Simulation summary

| formula | space group | case | functional | remark | calculated bandgap [eV] | lab value |
|---|---|---|---|---|---|---|
| TaNiSi | F4̄3m, cubic | - | DFT (PBEsol) | - | 0.00 | - |
| grattarolaite (Fe₃PO₇) | R3m, rhombohedral | biaxially strained by +2.4% in the (0001) plane | LDA+U | not the ground state | 1.63 | - |
| Sc₂SeTe₂ | - | ultrathin sheet | HSEsol | - | 0.70 | - |
| In₄Se₃S | P3m1, trigonal | - | HSE06@PBE | - | 0.99 | - |
| double perovskite MgLa₂TiO₆ | - | uniaxial strain ∥ [100]: +3%, transverse dimensions constant | mBJ | - | 3.88 | - |
| NaCl-type CdS | - | - | GW (G₀W₀@PBE) | - | 0.91 | CdS (phase not stated): band gap 2.5 eV (macroscopic crystal) |
| Be₄TeO₇ | F4̄3m, cubic | - | PBE0@PBE | - | 4.02 | - |
| cubic perovskite MgTiO₃ | - | - | PBE0 | - | 3.81 | MgTiO3 (geikielite, R-3): band gap 3.7 eV |
| ZnLa₄HgSe₈ | I4̄, tetragonal | - | r2SCAN0 | - | 3.13 | - |
| GeHfO₃ | Amm2, orthorhombic | pressure: 9 GPa | r2SCAN+rVV10 | - | 2.73 | - |
| InAl₃P₂As₂ | R3m, rhombohedral | biaxially strained by -0.75% in the (0001) plane | DFT (PBEsol) | - | 1.21 | - |
| Sn₃Zn₅Se₇Te | Pm, monoclinic | - | PBE0@PBE | - | 2.53 | - |
| B₂NP | P6̄m2, hexagonal | - | vdW-DF-C09 | - | 0.00 | - |
| Cr2WMoN4 | P3m1 | -3.6% biaxial strain in the (0001) plane | DFT (PBE) | doubtful | 0.00 | - |
| Hg3SeTe2 | P3m1 | - | vdW-DF-cx | - | 0.00 | - |
| TiMoS₃Se | P3m1, trigonal | - | rev-vdW-DF2 | - | 0.00 | - |
| WMoS₄ | Pmma, orthorhombic | - | r2SCAN+rVV10 | - | 0.99 | WMoS4 (alloy, P63/mmc): band gap 1.4 eV (photoluminescence at ambient conditions) |
| CeC₃O₆H₃ | R3m, rhombohedral | - | DFT (r2SCAN) | - | 0.00 | - |
| Na5Cl3I2 | C2/m | - | HSE06@PBE | - | 4.37 | - |
| SnSi₁₁ | R3, rhombohedral | - | DFT (PBEsol) | - | 0.25 | - |
| MgZnO₂ | P4̄m2, tetragonal | - | HSE06@PBE | - | 3.65 | Mg0.5Zn0.5O (alloy): band gap 4.5 eV (film) |
| rutile SnO₂ | - | +1.5% (110) biaxial strain, out-of-plane dimension fixed | hybrid DFT (HSE06) | - | 2.06 | SnO2 (P42/mnm): band gap 3.7 eV (n-type) |
| CdZnSe₂ | P6₃mc, hexagonal | - | DFT (PBEsol) | - | 0.62 | CdZnSe2 (alloy, F-43m): band gap 2.1 eV (experimental value quoted from Adachi's 2009 compilation) |
| SnGe | C2/m, monoclinic | - | DFT (PBE) | - | 0.00 | - |